We ran DFT-PBE on ordered BaZr0.5Ti0.5O3 (P4mm) and found that its V/N is 14.2 Å³ per atom.
When Sc2Ge2Se5 (P-3m1) is calculated with DFT-r2SCAN, the calculated band gap E_g is 1.00 eV.
We ran DFT-PBE on CdSiSb2 (P4/mmm) (in the ZnSiSb2 lattice) and found that its DOS within ~0.2 eV of E_F is 0.490 states/eV per atom.
We ran PET-OMat-S (machine-learned potential) on gamma′-TiCo3 and found that its V/N is 11.4 Å³ per atom. In the lab, it shows a volume of 11.38 Å³/atom (diffraction).
We ran DFT-PBE on wurtzite InSb (P6_3mc) (remark: doubtful) and found that its Voigt–Reuss–Hill shear modulus is 17.90 GPa, its Hill-averaged Young's modulus is 46.39 GPa, its C11 is 62.81 GPa, its C12 is 30.75 GPa, its C13 is 18.95 GPa and its C33 is 77.81 GPa. When InSb (F-43m) is measured, the shear modulus is 23 GPa (isotropic average). When InSb (zincblende, F-43m) is measured, the Young's modulus is 61.9 GPa (isotropic polycrystal average).
We ran DFT-PBE on elpasolite Cs2NaBiF6 (Fm-3m) and found that its Voigt–Reuss–Hill shear modulus is 15.61 GPa, its Hill-averaged Young's modulus is 39.91 GPa, its C11 is 50.45 GPa, its C12 is 19.70 GPa and its C44 is 15.78 GPa.
When GeC (P6_3/mmc) (P = 1.5 GPa) is calculated with GFN1-xTB (tight binding), the V/N is 17.4 Å³ per atom.
When HfZrN2 (P-6m2) (+1.6% biaxial strain in the (0001) plane) is calculated with TPSS (remark: doubtful), the mean carrier speed at the Fermi energy is 4.807 10⁵ m/s.
When Mo4STe7 (P3m1) is calculated with DFT (LDA), the calculated band gap E_g is 0.00 eV.
We ran LAK on Cd2AsCl (P3m1) and found that its ΔE_f is -0.63 eV per atom.
We ran DFT-PBEsol on Sc2InAlO6 (R3) and found that its V/N is 11.0 Å³ per atom.
When NaAs (P4/mmm) is calculated with DFT-PBEsol, the DOS within ~0.2 eV of E_F is 0.286 states/eV per atom, the mean carrier speed at the Fermi energy is 11.60 10⁵ m/s and the relative energy E_rel (reference: P212121 structure) is 115.9 meV atom⁻¹.
We ran vdW-DF-C09 on Ruddlesden-Popper Ba2PbO4 (I4/mmm) and found that its min. optical phonon freq. at Γ (imag. as negative) is 72.57 cm^-1.
We ran DFT (LDA) on Mn2SnTiO6 (R3) and found that its net magnetization is 0.00 μB/atom.
When α-CaF2 is calculated with PET-MAD-S 1.6+D3(BJ) (machine-learned potential), the Voigt–Reuss–Hill shear modulus is 31.10 GPa, the Hill-averaged Young's modulus is 83.44 GPa, the C11 is 148.4 GPa, the C12 is 57.39 GPa and the C44 is 24.00 GPa. Measurements on CaF2 (Fm-3m) find a shear modulus of 42.64 GPa (fluorite, single crystal, 293 K, Hill average from single-crystal constants, ultrasonic pulse), a Young's modulus of 110 GPa, a C11 of 164 GPa (fluorite, single crystal), a C12 of 44.8 GPa (fluorite, single crystal, 298 K) and a C44 of 33.7 GPa (single crystal, 298 K, adiabatic).
When CuAl3 (R-3m) is calculated with EAM (force field), the V/N is 15.5 Å³ per atom.